Calculated properties

Formula  Space group  Case  Theory  Remark  Result  measured
GaAlN₂  P3m1  -  PW91  doubtful: it includes the strain energy of another functional's geometry  ΔHf -1.0 eV per atom  -
Sc₂TlP₃  P-6m2  -  MACE-MPA-0 (machine-learned potential)  -  ΔHf -0.7 eV per atom  -
tungsten mononitride  P6₃/mmc  -4.5% (0001) biaxial strain  PET-OMat-S (machine-learned potential)  -  strain-induced change in total energy 114.4 meV atom⁻¹; half-trace of the in-plane stress tensor (compression negative) -42.91 GPa  -
Ta2NbSi6  C222  +4.5% shear strain between [100] and [001]  WC  -  density of electronic states g(E) within roughly 0.2 eV on either side of the Fermi level 0.376 states/eV per atom  -
Cu3AsP2Cl2  Fmm2  at 1.5 GPa  PET-OMAD-S (machine-learned potential)  -  atomic volume 18 A^3/atom  -
AuCuSi₄Sn₄  C2  -  MACE-MPA-0 (machine-learned potential)  -  wavenumber of the lowest-lying optical phonon at the Brillouin zone centre (negative if imaginary) 17.31 cm⁻¹  -
AlBN₂  P-4m2  -3.6% (001) biaxial strain  LDA (VWN)  -  conduction-band effective mass 0.51 m_0  -
In₂GaAlS₆  P-6m2  -  MACE-MPA-0 (machine-learned potential)  -  C44 36.53 GPa  -
BaSrZr₂O₆  Cmmm  -  PBEsol  -  D_calc 5.837 g cm⁻³; ⟨dNN⟩ 2.218 Å; a 8.246 Å; b 8.301 Å; c 4.184 Å; shortest Zr–X distance (X any atom) 2.079 Å  -
LaCoAl₄  Pmma  under uniaxial strain of -2.4% in the [001] direction, other dimensions fixed  PBEsol  -  ⟨dNN⟩ 2.517 Å; shortest Co–neighbor distance in the first coordination shell 2.281 Å; distance from Co to its farthest first-shell neighbor 2.552 Å  -
Ta₄Se₇S  Cm  -  PBEsol  doubtful: it includes the strain energy of another functional's geometry  ΔHf -0.9 eV per atom  -
CdFeO₂  Pmmm  -  PBE  -  ΔHf -0.8 eV per atom  -
GaInN₂  Cm  -  revPBE  doubtful: it includes the strain energy of another functional's geometry  ΔE vs. P3m1 order -12.04 meV atom⁻¹  -
CdZn₅SeTe₅  P3m1  +0.8% (11-20) biaxial strain  vdW-DF  -  calculated smallest direct gap 0.614 eV  -
Bi₂STe₂  Cm  -  rev-vdW-DF2  -  ΔHf -0.2 eV per atom  -
CoF3  R-3c  +1.8% shear strain between [11-20] and [0001]  PBEsol  -  density of electronic states g(E) within roughly 0.2 eV on either side of the Fermi level 0.933 states/eV per atom; spin polarization near EF -58.89 %; largest on-site spin moment 1.727 Bohr magnetons; shear stress τ 1.330 GPa  unstrained CoF3 (R-3c): ordered moment 4.4 μB (for Co, 4.2 K)
Hf₃ReS₄Se₄  P3m1  at p = 4 GPa  rSCAN  -  magnetization M 0.0 Bohr magnetons per atom  -
W2Mo2Se7Te  Cm  -  HSE06@PBE  -  calculated smallest direct gap 1.583 eV  -
SnGeS₄  P-3m1  -  HSE06@PBE  -  calculated smallest direct gap 1.786 eV  -
In₂Al₃P₅  Imm2  -2% (100) biaxial strain  SCAN  -  calculated smallest direct gap 1.507 eV  -
RuNiPt2  P4/mmm  -  PET-OMat-S (machine-learned potential)  without LO-TO splitting  maximum zone-center phonon frequency (no LO-TO splitting) 195 cm⁻¹  -
Zn₂SnGeO₆  R3  -  PBEsol  -  conduction-band effective mass 0.18 m_0  -
In₂GeHfO₇  Cm  -  PBE  -  atomic volume 15 A^3/atom  -
LiIn₂Ge₂  I4₁/amd  -  PBE  -  ΔHf 0.0 eV per atom  -
RuAg  R-3m  -  MACE-MPA-0 (machine-learned potential)  -  atomic volume 16 A^3/atom  -
iron carbide  Pnma  -1.6% (001) biaxial strain  PET-OMat-S (machine-learned potential)  -  atomic volume 9 A^3/atom  unstrained Fe3C (Pnma): volume 9.66 Å³/atom (4 K, diffraction)
SnGeS₂  P4/nmm  -  r²SCAN  -  mh* (harmonic average over directions) 0.419 m_0  -
HgTe  F-43m  -  AM05  -  aggregate compressional wave velocity VP 2.736 km/s; polycrystalline shear wave velocity 1.365 km/s; Debye temperature from elastic constants 139.4 K  longitudinal speed of sound 2.76 km/s (298 K), Debye temperature 141 K (sphalerite)
KNaGa₂Te₄  I422  uniaxially strained by -1% along [110]  MACE-MPA-0 (machine-learned potential)  -  strain-induced change in total energy 0.235 meV atom⁻¹; axial stress under uniaxial loading (tensile positive) -0.237 GPa  -
NaLiMn₂O₄  P2  uniaxially strained by -2% along [001]  SevenNet-0+D3(BJ) (machine-learned potential)  -  atomic volume 10 A^3/atom  -
Ag₅CdSn₂  Pmm2  -  PBEsol  -  density of electronic states g(E) within roughly 0.2 eV on either side of the Fermi level 0.250 states/eV per atom  -
CuSeS  Pca2₁  +2% (001) biaxial strain  PBE  -  atomic volume 18 A^3/atom  -